tetragonal AgNiCu2 (space group P4mm); EAM (force field) (remark: without LO-TO splitting); ω_max(Γ): 246 cm^-1
rhombohedral NiClI (space group R3m), under 4 GPa pressure; DFT (LDA) (remark: without LO-TO splitting); ω_max(Γ): 247 cm^-1
Pb5CdTe6 (space group C2/m); GFN1-xTB (tight binding) (remark: without LO-TO splitting); ω_max(Γ): 162 cm^-1
rhombohedral CaPb3S2Se2 (space group R-3m); PET-OMAD-S (machine-learned potential) (remark: without LO-TO splitting); ω_max(Γ): 229 cm^-1
tetragonal nitinol (space group P4/mmm); PET-OMat-S (machine-learned potential) (remark: without LO-TO splitting); ω_max(Γ): 203 cm^-1
PTaF8 (space group Cmmm); PBE+D3(BJ) (remark: without LO-TO splitting); ω_max(Γ): 667 cm^-1
MoSSe, sheet; DFT-PBE (remark: without LO-TO splitting); ω_max(Γ): 417 cm^-1
LaTiGa4 (space group P6/mmm); PET-OMat-S (machine-learned potential) (remark: without LO-TO splitting); ω_max(Γ): 218 cm^-1
monoclinic silicon (space group C2/m), biaxial ε_∥ = +0.8%, (001) plane; modified Tersoff (force field) (remark: without LO-TO splitting); ω_max(Γ): 611 cm^-1 [experiment: unstrained Si (Fd-3m): highest zone-centre phonon = 520 cm⁻¹ (Raman scattering)]
tetragonal ordered Ba0.5Sr0.5TiO3 (space group P4/mmm), under uniaxial strain of +1.5% in the [001] direction; PET-OMAD-S (machine-learned potential) (remark: without LO-TO splitting); ω_max(Γ): 659 cm^-1
rock-salt scandium nitride; AM05 (remark: without LO-TO splitting); ω_max(Γ): 300 cm^-1 [experiment: ScN (Fm-3m): highest zone-centre phonon = 340.7 cm⁻¹ (film, spectroscopic ellipsometry)]
tetragonal ordered KAgSe0.5Te0.5 (space group P4mm); PET-OMat-S (machine-learned potential) (remark: without LO-TO splitting); ω_max(Γ): 130 cm^-1